DFT results

MgSc2Zn (Fm-3m, cubic) by DFT-HSE06 → ΔH_f -0.19 eV/atom
Zr3RhCu2Al3 (P-62m) by DFT-r2SCAN → DOS near E_F (about ±0.2 eV) 0.693 states/eV per atom
Sc2RuIn (P4/mmm, tetragonal) by SG4 → mean atomic volume 18.9 Å³ per atom [experiment: volume 19.23 Å³/atom (293 K, diffraction)]
Ca2PbSnO6 (P21/c, monoclinic) by MACE-MPA-0 (machine-learned potential) → ΔH_f -2.15 eV/atom
MoSbAs (Cmc21, orthorhombic) by PBEsol+DMFT → max. long-lived d moment (PM state) 0.098 μB, largest instantaneous d-electron local moment 1.747 μB, mass enhancement m*/m 1.108
Ca2CuO2Cl (R-3m, rhombohedral) by LDA+U → mean atomic volume 17.0 Å³ per atom
VSTe (P3m1, trigonal) by r²SCAN+rVV10 → DOS near E_F (about ±0.2 eV) 0.634 states/eV per atom, spin polarization near the Fermi level 75.35 %, maximum local spin moment 1.469 μB
HfTiPt2W2 (Imm2, orthorhombic) by HSE03 → theoretical bandgap 0.00 eV
β-platinum dioxide (Pnnm, orthorhombic), ε_[001] = -3%, uniaxial by DFT-HSE06 → theoretical minimum direct band gap 2.128 eV, energy difference ΔE with respect to the unstrained lattice 13.65 meV/atom, uniaxial tensile stress (negative in compression) -13.14 GPa
Ba2SrNiO4 (C2/c) by DFT-HSE06 → mean atomic volume 17.5 Å³ per atom
MgTl2SiSe4 (I-42m, tetragonal), using the MgTl2SiTe4 cell parameters by DFT-HSE06 → theoretical minimum direct band gap 1.541 eV
Sn2Ge7Si3 (P3m1), +4.5% shear strain between [1-100] and [11-20] by r²SCAN+SOC → theoretical bandgap 0.00 eV